Computed values

r²SCAN run on monoclinic wolframite-type copper tungstate finished: ΔH_f = -1.78 eV atom⁻¹; vs measured: CuWO4 (P-1): formation enthalpy -1105 kJ/mol (298 K)
HSE run on CaCu6O8 in Fm-3m, No. 225 finished: ΔH_f = -0.86 eV atom⁻¹
r²SCAN run on Gd2VO4(AsO4) in I-4m2, No. 119 finished: ΔH_f = -2.91 eV atom⁻¹
r²SCAN run on MgSO4 in Pnma finished: ΔH_f = -2.12 eV atom⁻¹; vs measured: formation enthalpy -1290 kJ/mol (powder, 298.15 K, HCl solution calorimetry by Ko and Daut)
r²SCAN+rVV10 run on KMgSbTe3 in P21/m, No. 11 finished: ΔH_f = -0.74 eV atom⁻¹
GGA-PBEsol run on RbRe3As2 in C2/m finished: ΔH_f = -0.16 eV atom⁻¹
r²SCAN run on Zr2IrCu in Pmc21, No. 26 finished: ΔH_f = -0.60 eV atom⁻¹
r²SCAN+rVV10 run on MgH2Se2O8 in P21/c finished: ΔH_f = -1.18 eV atom⁻¹
r²SCAN run on Na2Ca3Si3O10 in C2/c finished: ΔH_f = -3.07 eV atom⁻¹
r²SCAN run on Y2ScRu in Pnma finished: ΔH_f = -0.32 eV atom⁻¹
r²SCAN run on Cu8Ga7AlO16 in P1 finished: ΔH_f = -1.43 eV atom⁻¹
r²SCAN+rVV10 run on KLi2As in Pmmn finished: ΔH_f = -0.71 eV atom⁻¹
r²SCAN+rVV10 run on MgZn2S3 in Cmc21, No. 36 finished: ΔH_f = -1.19 eV atom⁻¹
r²SCANh run on Zn15SnSi16As16P16 in C2 finished: ΔH_f = -0.31 eV atom⁻¹
r²SCAN run on Mg3Rh4Al in P4/mmm finished: ΔH_f = -0.67 eV atom⁻¹
r²SCAN+rVV10 run on Sr4Nb3O10 in I4/mmm, No. 139 finished: ΔH_f = -3.14 eV atom⁻¹
r²SCAN run on Mn3CoB4 in Pm finished: ΔH_f = -0.39 eV atom⁻¹
r²SCANh run on Mg16SiC7 in Fm-3m, No. 225 finished: ΔH_f = 0.19 eV atom⁻¹
r²SCAN run on Zr3GeC2 in P63/mmc, No. 194 finished: ΔH_f = -0.97 eV atom⁻¹
r²SCAN run on Zr23TaN12 in Pmm2, No. 25 finished: ΔH_f = -1.36 eV atom⁻¹
r²SCAN+rVV10 run on potassium triselenide in Cmc21, No. 36 finished: ΔH_f = -0.96 eV atom⁻¹
r²SCAN run on AgGaTeSe in I212121, No. 24 finished: ΔH_f = -0.43 eV atom⁻¹
r²SCAN+rVV10 run on Y3HgSe2 in Immm, No. 71 finished: ΔH_f = -1.58 eV atom⁻¹
r²SCANh run on Sc8OsAu2 in C2/m finished: ΔH_f = -0.56 eV atom⁻¹